Computed values

Al₃PAs₂ in P3m1 | PBEsol | calculated Eg (direct) 2.100 eV
MgMnAs₂ in R3m | PET-OMat-S (machine-learned potential) (remark: without LO-TO splitting) | highest Γ-point phonon frequency 273 cm-1
defect pyrochlore silver tantalate, (110) in-plane biaxial strain of +1.2% | r2SCAN (remark: doubtful) | directional harmonic mean hole mass ⟨1/mh*⟩⁻¹ 1.135 m0
Li₂AgAuPd₂O₄ in Pmm2 | PW91 (remark: doubtful) | me* 0.85 m0
SrAuBi in P6₃/mmc, biaxially strained by +1% in the (101̄0) plane, cell otherwise fixed | PBE | lowest q = 0 optical phonon frequency ν_opt (minus sign if imaginary) -26.36 cm-1
Pb₂Si₃C₃Sn₂ in R3m, lattice fixed to that of Ge₂Si₃C₃Sn₂ | LDA | calculated bandgap energy 0.00 eV
ordered PbTi₀.₅Hf₀.₅O₃ in P4mm | HSE06 | calculated bandgap energy 2.87 eV
HfMn3Fe3Ge6 in P2, -2% uniaxial strain along [100] | PET-OMat-S (machine-learned potential) | atomic volume 13.8 Å³/atom
Ba₂LaNbO₆ in C2/m, biaxially strained by -3% in the (100) plane, cell otherwise fixed | HSE06@PBE | calculated Eg (direct) 5.143 eV
bismuth(III) telluride, 2D sheet | PBE | conduction band minimum below the vacuum level 4.51 eV
Sn₄ZnSe₅ in I4/mmm | PET-OMAD-S (machine-learned potential) | lowest q = 0 optical phonon frequency ν_opt (minus sign if imaginary) -102.3 cm-1
Co₃NiSi₄ in R3, (0001) in-plane biaxial strain of +3% | WC | atomic volume 11.2 Å³/atom
ordered Cd₀.₅Zn₀.₅Cl₂ in C2/m | PBE+D3(BJ) | atomic volume 23.0 Å³/atom
Mn₃HgS₃Se in Pm | PBEsol | average of the 4 shortest interatomic distances from the Mn site 2.429 angstrom
ordered Cs₀.₅Li₀.₅Te in P6₃/mmc, under an applied pressure of 1.5 GPa | PBE | atomic volume 37.6 Å³/atom
Si3Ge3N8 in C2 | r2SCAN | average of the 4 shortest interatomic distances from the Si site 1.746 angstrom
Al₂Zr₂O₇ in C2/m, under an applied pressure of 12 GPa | PBEsol | calculated Eg (direct) 3.379 eV
Li₂PtSb in F4̄3m | PBEsol | DOS near EF (about ±0.2 eV) 0.314 states/eV per atom | mean Fermi speed 8.078 10⁵ m/s
Bi₅SbSeTe₈, 2D sheet, under an in-plane biaxial strain of -2% | HSE06@PBE | ionization energy 5.35 eV
zirconium(IV) sulfide in Fm3̄m | PBEsol (remark: without LO-TO splitting) | highest Γ-point phonon frequency 262 cm-1 [expt.: ZrS2 (P-3m1): highest zone-centre phonon 335 cm⁻¹ (Raman at room temperature)]
CaZnO₂ in P3m1, (112̄0) in-plane biaxial strain of -4.5% | rigid-ion Morse (force field) | E(ε) − E(0) 13.84 meV per atom | average in-plane stress (tensile positive) -2.198 GPa
hexagonal iron monotelluride in P6₃/mmc | PBEsol | atomic volume 18.4 Å³/atom [expt.: volume 17.67 Å³/atom (diffraction)]
L10 iron platinum, (001) in-plane biaxial strain of -1.6% | r2SCAN | DOS near EF (about ±0.2 eV) 0.571 states/eV per atom | mean Fermi speed 5.799 10⁵ m/s | spin polarization near the Fermi level -48.66 % | largest atomic spin magnetic moment 3.197 Bohr magnetons | E(ε) − E(0) 8.151 meV per atom | average in-plane stress (tensile positive) -6.074 GPa [expt.: FePt (P4/mmm): ordered moment 2.8 μB (for Fe, by neutron diffraction, on a bulk sample)]
Ba₃NiIrO₆ in R3̄c | PBE+U | atomic volume 15.6 Å³/atom